| Crystal | Symmetry | Case | experiment | Method | Remark | Result |
|---|---|---|---|---|---|---|
| Cu (copper) | Fm-3m, #225 | - | - | TPSS | - | density of states within about 0.4 eV of the Fermi level 0.317 states/eV per atom |
| FeCoB2 | P21/m, #11 | +1.2% shear, axes [100] and [010] | - | DFT (PBEsol) | - | mean distance to the nearest neighbour 1.946 Å; shortest distance from Co to its first shell of neighbours 2.087 Å; longest distance from Co to its first shell of neighbours 2.109 Å |
| PbSrFeBiO6 | F-43m, #216 | constrained to the BaSrFeBiO6 lattice | - | DFT (PBEsol) | - | magnetic moment 0.29 μB per atom |
| TiVC2 | P4/mmm, #123 | - | - | RPBE | - | calculated band gap 0.00 eV |
| KScZr2O6 | Pmm2 | - | - | MACE-MPA-0 (machine-learned potential) | without LO-TO splitting | highest zone-center phonon 748 cm⁻¹ |
| Na2BiSbTe4 | C2/m, #12 | - | - | PET-OMat-S (machine-learned potential) | - | shear modulus (Hill average) 14.87 GPa; Young's modulus (Hill average) 37.67 GPa; Poisson's ratio (Hill average) 0.267; longitudinal speed of sound in a polycrystal 2.896 km/s; transverse speed of sound in a polycrystal 1.634 km/s; elastic Debye temperature 168.6 K |
| Ag2Co2AlGaO6 | Pmm2 | +2.4% biaxial strain in the (001) plane | - | DFT (PBEsol) | not the ground state | density of states within about 0.4 eV of the Fermi level 0.481 states/eV per atom; spin polarisation near the Fermi level -88.65 %; largest spin moment on one atom 2.565 μB |
| cuprite cuprous oxide | - | - | volume 12.97 Å³/atom (diffraction) | PET-OMat-S (machine-learned potential) | - | volume 13.1 Å³ per atom |